First-principles data

formula & symmetry & case & functional & remark & result & measured \\
\hline
ScBi$_2$SbTe$_6$ & No. 8 & - & PBE+D3(BJ) & - & length of lattice vector a 7.393 Å; b-axis length 4.269 Å; c-axis length 20.35 Å & - \\
SnAl$_2$O$_4$ & No. 40 & - & DFT (PBEsol) & - & hole effective mass (harmonic mean over directions) 1.656 m_e & - \\
ilmenite-type ZnTiO3 & R-3 & Bi substituting for Ti, 1 in 8 & DFT (PBE) & - & length of lattice vector a 5.192 Å; c-axis length 14.14 Å; mean dopant-site bond length (CN = 6) 2.247 Å; relative change in volume per atom 3.321 % & - \\
CsKS$_3$ & No. 36 & - & DFT (PBEsol) & - & hole effective mass (harmonic mean over directions) 3.078 m_e; shear modulus (VRH average) 8.95 GPa; VRH-averaged elastic modulus E 22.75 GPa; highest phonon frequency at q = 0 for the cell used in the calculation 463.5 cm⁻¹; VRH Poisson's ratio 0.271; longitudinal acoustic velocity (polycrystalline average) 3.074 km/s & - \\
Ti$_4$Ni$_4$SiGe$_3$ & No. 215 & - & MACE-MPA-0+D3(BJ) (machine-learned potential) & - & polycrystalline transverse sound velocity 3.350 km/s; Debye temperature from elastic constants 457.3 K & - \\
ZrInN$_2$ & No. 123 & - & PET-MAD-S 1.6 (machine-learned potential) & - & Debye temperature from elastic constants 548.2 K & - \\
MgPbZr2S6 & Pm & neutral Pb interstitial, 30-atom cell & HSE06@PBE & - & calculated maximum gap around the Fermi energy 1.155 eV; calculated HOMO-LUMO energy gap ΔE$_{HL}$ 1.104 eV & - \\
Na$_6$MnCl$_8$ & No. 225 & - & RPBE & doubtful: it includes the strain energy of another functional's geometry & ΔE$_f$ -1.67 eV/atom & - \\
CdGa$_2$O$_4$ spinel & - & - & DFT (PBEsol) & - & V/N 11.5 Å³/atom & - \\
Se & No. 152 & Se$_{\mathrm{i}}^{0}$, 27-atom simulation cell, with respect to the elemental phases & r2SCAN+D3(BJ) & doubtful: it relaxed to a cell whose proportions differ from the given one's by over 8% & formation energy 0.95 eV & - \\
Sn$_3$SiGe$_4$ & No. 215 & - & MACE-MPA-0 (machine-learned potential) & - & V/N 26.8 Å³/atom & - \\
InGaSe$_2$ & No. 186 & two-dimensional structure, 3 ML & r2SCAN+D4 & doubtful & ionization energy 6.01 eV & - \\
HfGeO$_4$ (100) surface & No. 65 & thickness t = 9.7 Å & DFT (PBE) & - & ionization energy 7.83 eV & - \\
rock-salt MgS & Fm-3m & (001) surface, 15.7 Å film & HSE06@PBE & - & ionization energy 6.17 eV & - \\
ZrTiO$_4$ (100) surface & No. 119 & thickness t = 7.8 Å & LDA+U & - & calculated energy band gap 3.16 eV & bulk ZrTiO4 (alloy, Pbcn): band gap 3.65 eV (diffuse reflectance at room temperature) \\
Al2CS & R-3m & (11-20) surface, 8.0 Å film & DFT (PBEsol) & doubtful & density of states within about 0.2 eV of the Fermi energy 0.072 states/eV per atom & - \\
fcc Pt (111) surface & - & thickness t = 11.4 Å & DFT (PBEsol) & - & work function φ 5.81 eV & work function 5.8 eV (single crystal, (111) face) \\
1T-HfS$_2$ & - & N$_{\mathrm{S}}$, +1.6% (0001) epitaxial strain, dopant fraction 1/18 & PBE+D3(BJ) & - & substitution energy E$_{sub}$ 1.60 eV & - \\
PdTeSe & P3m1 & (11-20) surface, 9.7 Å film & DFT (PBE) & - & calculated energy band gap 0.00 eV & - \\
bcc Fe & Im-3m & (110) surface, 9.8 Å film & DFT (PBEsol) & - & specific surface energy 2.91 J m⁻² & Fe (bcc, Im-3m): mean surface energy 2.1 J/m² \\
beta-cristobalite SiO2 & I-42d & (110) surface, 12.5 Å film & PBE0@PBE & - & electron affinity 3.63 eV & SiO2 (amorphous): electron affinity 0.9 eV (300 K, approximate) \\
Sr$_3$Ca$_2$O$_5$ & No. 12 & V$_{\mathrm{Sr}}^{0}$ (site 1 of 2), simulation box of 30 atoms & DFT-LDA & - & M$_{tot}$ per cell 1.982 Bohr magnetons; largest single-site spin moment (m$_{max}$) 0.197 Bohr magnetons & - \\
ScNbB$_4$ & No. 47 & C$_{\mathrm{B}}$ (site 2 of 2), 1 out of 16 & DFT (PBE) & - & length of lattice vector a 3.081 Å; b-axis length 3.422 Å; c-axis length 5.350 Å; mean dopant-site bond length (CN = 3) 1.734 Å; relative change in volume per atom -0.917 % & - \\
MgO & - & (001) surface slab, ~8 Å thick, outermost O replaced by S & DFT-LDA & - & ⟨d$_{NN}$⟩ 2.116 Å; thickness t measured between outermost atomic centres 7.791 Å; distance from a substituted site to the nearest host atom in the film 2.224 Å & - \\
NbWC$_2$ & No. 187 & Se$_{\mathrm{C}}$ (next to 3 Nb and 3 W), 1 out of 16 & r2SCAN meta-GGA & - & density of states within about 0.4 eV of the Fermi energy 0.311 states/eV per atom & - \\
WMoS$_2$Te$_2$ & No. 156 & V$_{\mathrm{W}}^{0}$, 24-atom simulation cell, with respect to the elemental phases & DFT (PBE) & doubtful: it includes the strain energy of another functional's geometry & formation energy 2.92 eV & - \\
Mg2CaCl6 & C2/m & sheet, 1 layer & PBE+D3(BJ) & - & electron affinity 2.66 eV & - \\
Sc$_2$Pt$_3$Si$_2$ & - & (010) surface slab, ~13 Å thick, outermost Sc replaced by Hf & DFT (PBEsol) & - & work function φ 4.23 eV & - \\
rhombohedral Bi$_2$Se$_3$ & - & two-dimensional structure, thickness 1 layer & r2SCAN+D3(BJ) & - & electron affinity 4.96 eV & - \\
AlB$_2$N$_3$ (11$\bar{2}$0) surface & No. 156 & thickness t = 5.5 Å & PET-MAD-S 1.6 (machine-learned potential) & - & specific surface energy 0.51 J m⁻² & - \\
fcc Mg & - & - & r2SCAN+D3(BJ) & - & density of states within about 0.4 eV of the Fermi energy 0.426 states/eV per atom & - \\
CdI2-type MgI2 & P-3m1 & sheet, 3 layers & PBE+D3(BJ) & - & ionization energy 6.33 eV & - \\